formula	space group	system	expt.	functional	remark	result
SnMnCu₂Te₄	I4̄2m	-	-	r2SCAN+rVV10	-	site magnetic moment (max.) 4.31 μ_B; volume magnetization μ0M 0.00 T; energy by which FM order is favored over the best competing order -16 meV per magnetic atom
LiNaTe	P4/nmm	-	-	r2SCAN+rVV10	-	modulus of rigidity (G) 16 GPa; tensile modulus 41 GPa
Al₆YPr	P6̄m2	-	-	r²SCAN	-	volume per atom 20.6 Å^3/atom
MgNa₂Te₂	Ibam	-	-	HSE	-	calculated band gap 2.90 eV
Al₃Co₂	P3̄m1	-	-	r²SCAN	-	net transport spin polarization along the majority-spin direction 31 %; ħω_p (minimum over directions) 4.36 eV; maximum plasma frequency over all directions 4.95 eV; resistivity × mean free path (ρλ) 10.2 10⁻¹⁶ Ω m²; best-axis ρλ product 9.4 10⁻¹⁶ Ω m²; worst-axis ρλ product 12.1 10⁻¹⁶ Ω m²
RuNi₂	C2/m	-	-	r²SCAN	-	volume per atom 11.6 Å^3/atom
Sc₅O₂	C2/m	-	-	LDA	-	mass density 3.84 g cm⁻³; signed distance to the hull of all other phases (positive above) 44 meV per atom; DOS at the Fermi level 0.70 per eV per atom
Ni₁₃Fe₃	Im3̄m	-	-	r²SCAN	-	modulus of rigidity (G) 106 GPa; tensile modulus 272 GPa
Cu₂Gd	P6/mmm	-	-	r²SCAN	-	weighted surface energy γ̄ (Wulff shape) 1.23 J/m^2; flatness of the equilibrium crystal shape 1.183; Wulff shape elongation 1; Wulff crystal sphericity 0.95; energy of formation for a particle 5 nanometres in size -0.013 eV/atom
damiaoite (In₂Pt)	-	-	volume = 21.48 Å³/atom (diffraction)	r²SCAN	-	volume per atom 21.9 Å^3/atom
PbZrO3	Pbam	Fe on Zr's site	-	the study of a defect (r2SCAN, along one configuration coordinate)	-	full width at half maximum of the defect emission at 300 K 0.60 eV; HR factor of the defect 13.8
SrLiN	Pnma	neutral vacant N site	-	r²SCAN	unsure	net magnetic moment of the vacancy supercell relative to the pristine supercell 0.00 μ_B
Ba2La4CuPtO10	Cmmm	-	-	r²SCAN	the magnetic order is undecided	site magnetic moment (max.) 0.61 μ_B; volume magnetization μ0M 0.04 T; energy by which FM order is favored over the best competing order 0.0 meV per magnetic atom
GaCu₂BS₄	I4̄	-	-	an optimally tuned hybrid (PBE-based, with a spin-orbit correction)	-	calculated direct–fundamental bandgap difference (optimally tuned hybrid functional) 0.00 eV
Fe5Be	Cmmm	(131) surface	-	r²SCAN	-	r²SCAN adsorption energy E_ads of molecularly adsorbed N₂ -1.03 eV
HoBiS3	R3c	-	-	r2SCAN+rVV10	-	modulus of rigidity (G) 22 GPa; tensile modulus 61 GPa